14H-SiC by r2SCAN => CBM effective mass 0.46 m_0; vs experiment: SiC (α, P63mc): electron mass = 0.6 m_e (averaged effective mass)
TaMnRuAl (No. 216), ε_biax = -1.5% in the (001) plane by PET-OMat-S (machine-learned potential) => energy relative to the unstrained structure 6.202 meV per atom, mean in-plane stress σ∥ (positive = tensile) -4.649 GPa
ordered BaTi0.5Zr0.5O3 (No. 123), uniaxially strained by -2% along [100] by LAK => harmonic mean of the directional hole effective masses 1.398 m_0
ordered Ge0.625Si0.375 (No. 156), under biaxial strain of +1.5% in the (0001) plane, other dimensions fixed by LDA (remark: without LO-TO splitting) => highest optical phonon frequency at Γ 400 1/cm
ordered In0.5Al0.5N (No. 156) by PBE => calculated lowest direct bandgap 0.740 eV; vs experiment: In0.5Al0.5N (alloy, wurtzite, P63mc): optical gap = 2.56 eV (film, sputtered on sapphire, degenerate n-type 10^20-10^21 cm-3, Burstein-Moss shifted)
BaWO4 (No. 141) by MACE-MPA-0 (machine-learned potential) => energy relative to the Cmcm phase -37.88 meV per atom
BeZnSe2 (No. 156), +4.5% [0001]/[11-20] shear strain by GW (G₀W₀@PBE) => calculated bandgap 3.27 eV
W3VGeSi7 (Imm2) by SevenNet-0 (machine-learned potential) => ΔEf -0.37 eV/atom
MnFeCoGe (F-43m) by PBEsol => calculated bandgap 0.00 eV; vs experiment: band gap = 0 eV (metallic, no gap)
α-quartz SiO2 (P3221), +2% uniaxial strain along [0001] by PBEsol => mean lateral strain ε_lat -0.112 %
KGaF4 (No. 119) by PET-MAD-S 1.6+D3(BJ) (machine-learned potential) => ΔEf -2.94 eV/atom
Mn2CoPd (No. 123) by WC => average DOS within approximately ±0.2 eV of the Fermi level 0.547 states/eV per atom, average band velocity magnitude at EF 3.328 10⁵ m/s, degree of spin polarisation around EF 57.99 %, maximum atom-resolved spin moment 3.432 μ_B